Computed values

Calculations on Ru$_{Sn}$ in cubic perovskite barium stannate (sublattice concentration 1/8) with mBEEF (remark: doubtful: it includes the strain energy of another functional's geometry) yield a substitutional energy of 2.9 eV. Calculations on Ir$_{Rh}$ (next to 1 P) in As1 Ni2 P1 Rh2 in P4mm (sublattice concentration 1/8) with TM yield an average DOS within approximately ±0.4 eV of the Fermi level of 0.222 states/eV per atom. Calculations on Y substituting for Sc in LuScO3 in P63/mmc (1 in 6) with DFT-r2SCAN yield a substitutional energy of 0.4 eV. With DFT-HSE06, we obtain for a (100) slab of Co2 Ni8 Zn1 in C2/m (18.2 Å thick film) (remark: doubtful: the run may have ended in a false, metastable or unconverged electronic or spin state) an electron work function of 4.2 eV. With DFT-r2SCAN, we obtain for C2 Co1 La1 in Cc a separation of the closest pair of atoms of 1.363 angstrom. With DFT-PBEsol, we obtain for Ag1 Ba1 Mg1 in Pnma an elastic Debye temperature θ$_D$ of 151.6 K. With DFT-HSE06, we obtain for I$_{Te}$ in Li1 Lu1 S1 Te1 in P3m1 (sublattice concentration 1/9) (remark: doubtful) a net spin magnetisation per cell of 1 μB. With BLYP, we obtain for a (110) slab of Mn1 V3 in Fm$\bar{3}$m (6.1 Å thick film) an average DOS within approximately ±0.2 eV of the Fermi level of 1.339 states/eV per atom. In the lab, PbO (P4/nmm) shows a volume of 19.88 Å³/atom (300 K, diffraction). Calculations on PbO in Fm-3m with DFT-r2SCAN yield a V/N of 18 A^3/atom. Calculations on a (110) slab of Cu2 Ni1 Pd3 in P4/mmm (4.1 Å thick film) with DFT-HSE06 yield a calculated E$_g$ of 0.0 eV. Calculations on a (0001) slab of Ag3 Mg2 Sc2 in R$\bar{3}$m (21.3 Å thick film) with DFT-r2SCAN yield a surface energy γ of 0.8 J/m2. With rev-vdW-DF2, we obtain for a 2D form of scandium(III) selenide (Sc$_2$Se$_3$) in P$\bar{3}$m1 (1L) an electron affinity (EA) of 5.1 eV. With DFT-r2SCAN, we obtain for a (100) slab of N5 Sc4 Y1 in C2/m (4.6 Å thick film) a surface energy γ of 3.4 J/m2. Calculations on a neutral In-on-Au antisite in AuCu2In in I-4m2 (36-atom cell, from the pure elements) with r2SCAN+SOC (remark: doubtful: it includes the strain energy of another functional's geometry) yield an energy of formation of 0.8 eV. With WC, we obtain for the (001) surface of ScHfAg in Pnma (6.0 Å film) an electron work function of 3.8 eV. With DFT-r2SCAN, we obtain for Ba2 Bi1 Li2 Sb1 in Imma a harmonic mean of the directional hole effective masses of 0.216 m₀ and an energy of mixing ΔE$_{mix}$ (reference states: LiBaBi and LiBaSb, both in space group P4/nmm) of 1.170 meV per atom. With DFT-r2SCAN, we obtain for a (11$\bar{2}$0) slab of Ni1 Rh1 Ru4 in P3m1 (8.0 Å thick film) an electron work function of 4.4 eV. With DFT-r2SCAN, we obtain for a neutral O interstitial in Mo3VS6Se2 in P3m1 (36-atom cell, from the pure elements) (remark: doubtful: it includes the strain energy of another functional's geometry) an energy of formation of -0.6 eV. With DFT-HSE06, we obtain for Ge1 Si3 W2 in P2$_1$/m a calculated E$_g$ of 0.0 eV. With DFT-HSE06, we obtain for Mg2 O1 S1 in Pmmn a calculated largest spacing between adjacent energy levels near the Fermi level of 4.358 eV and a calculated electronic gap between occupied and empty levels of 4.358 eV. Calculations on Mg1 N4 W1 Zn2 in I$\bar{4}$2m with DFT (LDA) yield a calculated E$_g$^dir of 2.237 eV. Calculations on Pt2CuAl in Pmmm with PET-OMAD-S (machine-learned potential) yield a V/N of 14 A^3/atom. Calculations on the (10-10) surface of LaPdPb in P-62m (13.4 Å film) with SevenNet-l3i5 (machine-learned potential) yield a surface energy γ of 0.7 J/m2. Calculations on the (111) surface of Co3Ni in Pm-3m (10.0 Å film) with DFT-PBEsol yield an average DOS within approximately ±0.2 eV of the Fermi level of 1.132 states/eV per atom and a largest atomic spin magnetic moment of 1.773 μB. With BEEF-vdW, we obtain for Al5 Ti2 Zr1 in I4/mmm an average DOS within approximately ±0.4 eV of the Fermi level of 0.532 states/eV per atom. With DFT-r2SCAN, we obtain for Ca3 Cu1 Mg1 Se5 in Imm2 an average DOS within approximately ±0.4 eV of the Fermi level of 0.413 states/eV per atom. With PET-OMat-S (machine-learned potential), we obtain for cobalt monogermanide (CoGe) in Pnma a V/N of 13 A^3/atom. Calculations on neutral V$_{C}$ in C2 Sn1 Zr3 in P6$_3$/mmc (36-atom host supercell, chemical potentials taken from the elemental phases) with DFT-PBEsol yield an energy of formation of 2.7 eV. With DFT-HSE06, we obtain for Cu$_{Pt}$ in La3 Pt2 Zn4 in C2/m (sublattice concentration 1/6) an average DOS within approximately ±0.4 eV of the Fermi level of 0.638 states/eV per atom. Calculations on a (001) slab of Br3 Cd1 In1 in Pnma (15.1 Å thick film) with HISS yield an ionisation energy of 6.2 eV. Calculations on Br3 Cs4 Cu1 in Cmmm with DD-r2SCANH yield a calculated E$_g$ of 4.0 eV. With LAK, we obtain for Nb$_{Ti}$ in titanium orthosilicate (TiSiO$_4$) in F$\bar{4}$3m (sublattice concentration 1/4) a net spin magnetisation per cell of 1 μB and a largest atomic spin magnetic moment of 0.630 μB.